TlLaHgBr6 (P312), at 1 GPa / DFT-r2SCAN (remark: without LO-TO splitting) / top zone-centre optical mode 164 cm^-1
Al4TeSeS2 (R3m) / HSE06+D3(BJ) (remark: without LO-TO splitting) / top zone-centre optical mode 486 cm^-1
K2Li2TiSe4 (C2/m) / DFT-PBEsol (remark: without LO-TO splitting) / top zone-centre optical mode 437 cm^-1
MgZrAg (P4/nmm) / PET-OMat-S (machine-learned potential) (remark: without LO-TO splitting) / top zone-centre optical mode 227 cm^-1
CaB2TiO6 (R-3c) / MACE-MPA-0 (machine-learned potential) (remark: without LO-TO splitting) / top zone-centre optical mode 1167 cm^-1
hexagonal MnCoGe (P6_3/mmc), -3% strain applied along the [11-20] axis / SevenNet-0 (machine-learned potential) (remark: without LO-TO splitting) / top zone-centre optical mode 277 cm^-1
Na2Ag3Br5 (C2/m) / DFT-PBEsol (remark: without LO-TO splitting) / top zone-centre optical mode 167 cm^-1
Cd4HgS4Te (Imm2) / PET-OMat-S (machine-learned potential) (remark: without LO-TO splitting) / top zone-centre optical mode 259 cm^-1
RuIr5 (Cmmm), (001) biaxial strain, ε = +1% / DFT-r2SCAN (remark: without LO-TO splitting) / top zone-centre optical mode 213 cm^-1
chalcopyrite CuAlS2, (110) biaxial strain, ε = +3% / DFT-HSE06 (remark: without LO-TO splitting) / top zone-centre optical mode 425 cm^-1; vs expt.: unstrained CuAlS2 (I-42d): highest zone-centre phonon 446 cm⁻¹ (single crystal, 300 K, Raman scattering)
SrAuAs (P-6m2) / DFT-HSE06 (remark: without LO-TO splitting) / top zone-centre optical mode 162 cm^-1
In3Al2P3As2 (Imm2) / GFN1-xTB (tight binding) (remark: without LO-TO splitting) / top zone-centre optical mode 393 cm^-1